Calculated properties

vdW-DF2 gives VIr₆Rh (P4/mmm) a mean density of states in a window of roughly ±0.4 eV centred on EF of 0.947 states/eV per atom.
r2SCAN predicts that Hf₃Co₂PtGe₃ (Amm2) has a ρ_calc of 12.74 g/cm3, an average nearest-neighbor distance ⟨dNN⟩ of 2.523 Å, a lattice parameter a of 3.900 Å, a lattice constant b of 10.94 Å, a unit-cell edge length c of 6.515 Å and an avg. distance from Pt to its 12 NNs of 2.820 Å.
r2SCAN predicts that substitutional Ru on the Bi site in Bi₂O₂Se (bismuth oxyselenide) (I4/mmm) (6.25% Ru) has a lattice parameter a of 3.880 Å, a unit-cell edge length c of 12.27 Å, an average distance from the dopant site to its 4 nearest neighbors of 2.299 Å and a change in cell volume per atom of -0.817 %.
HSE06 gives PdNiPtSi₂ (Pmc2₁) a S-wave velocity of the polycrystalline material of 2.262 km/s and a θD from elastic constants of 322.0 K.
r²SCAN+rVV10 predicts that a Cr₄Rh₄Ni₅(110) slab (I4/m) (19.4 Å film) has a WF of 4.31 eV.
PBEsol gives a VWGe₄(110) slab (P4/mmm) (4.6 Å film) (remark: doubtful) a mean density of states in a window of roughly ±0.2 eV centred on EF of 0.967 states/eV per atom.
MACE-MPA-0 (machine-learned potential) gives a neutral Ni vacancy (site 1 of 4) in La3ScNi8 (Cm) (36-atom cell, from the pure elements) a defect formation enthalpy ΔHf of 1.23 eV.
SCAN+rVV10 gives CuBS₂ (I4̄2d) a computed maximum gap around the Fermi energy of 1.958 eV and a computed occupied-unoccupied gap of 1.958 eV. In the lab, it shows a band gap of 3.61 eV (powder, UV-Vis diffuse reflectance).
PBEsol gives substitutional Pb on the Bi site (site 1 of 2) in CaBi₂RuO₆ (R3) (1 in 6) a mean density of states in a window of roughly ±0.4 eV centred on EF of 0.334 states/eV per atom, a spin polarisation in the vicinity of the Fermi level of -58.22 %, a total magnetization of the cell of 6.999 Bohr magnetons and a maximum site-projected spin moment of 1.387 Bohr magnetons.
r2SCAN gives a neutral Sb vacancy in BaIn2Sb (P4mm) (32-atom cell) an average outward breathing displacement of the defect's nearest neighbours of -0.067 Å and a maximum host-atom displacement Δr_max of 0.147 Å.
HISS gives a TaFePt₂(100) slab (I4/mmm) (7.7 Å film) a mean density of states in a window of roughly ±0.2 eV centred on EF of 0.398 states/eV per atom, a spin polarisation in the vicinity of the Fermi level of -30.91 % and a maximum site-projected spin moment of 3.657 Bohr magnetons.
r²SCAN+SOC predicts that a NbRu₃Ge₂(101) slab (P4/mmm) (11.4 Å film) has a WF of 4.53 eV.
r2SCAN predicts that a neutral In vacancy in Sc₄Ir₂In (R3̄m) (49-atom cell, from the pure elements) has a defect formation enthalpy ΔHf of 1.47 eV.
r2SCAN gives Ba2PoMnO6 (Fm-3m) (remark: not the ground state) a lattice parameter a of 8.263 Å.
HSE06 predicts that a Zr₂FeIn(110) slab (P4/mmm) (4.4 Å film) (remark: doubtful) has a mean density of states in a window of roughly ±0.2 eV centred on EF of 0.403 states/eV per atom and a maximum site-projected spin moment of 2.367 Bohr magnetons.
PBEsol+DMFT predicts that Ag₂MnGeTe₄ (I4̄2m) has a max. long-lived d moment (PM state) of 4.162 Bohr magnetons and a largest instantaneous d-electron local moment of 4.227 Bohr magnetons.
HSE06 predicts that a neutral Ca vacancy in CaPdIn₅ (P4/mmm) (28-atom cell) (remark: doubtful) has a mean density of states in a window of roughly ±0.4 eV centred on EF of 0.312 states/eV per atom.
PET-OMat-S (machine-learned potential) gives CaCuCl₄ (I4/mcm) a K0 of 40 GPa.
HSE06 gives a boron trioxide-II(010) slab (4.6 Å film) an E_vac − E_CBM of 0.85 eV.
r2SCAN gives La2RhSn4 (Amm2) an E_form of -0.79 eV atom⁻¹.
HSE06 predicts that substitutional Sb on the Ge site in FeNi₂GeO₆ (R3) (1 in 4) has a total magnetization of the cell of 33 Bohr magnetons and a maximum site-projected spin moment of 4.143 Bohr magnetons.
AM05 gives Sc substituting for Hf in HfAuCu4 (F-43m) (1 in 4) a mean density of states in a window of roughly ±0.4 eV centred on EF of 0.447 states/eV per atom.
r2SCAN predicts that Pt₂PdCu₃ (P4/mmm) has an E_form of -0.14 eV atom⁻¹.
HSE06 gives substitutional vanadium on the Nb site (site 2 of 2) in Nb₂TiSiC₄ (P3m1) (1 in 8) a mean density of states in a window of roughly ±0.4 eV centred on EF of 0.245 states/eV per atom.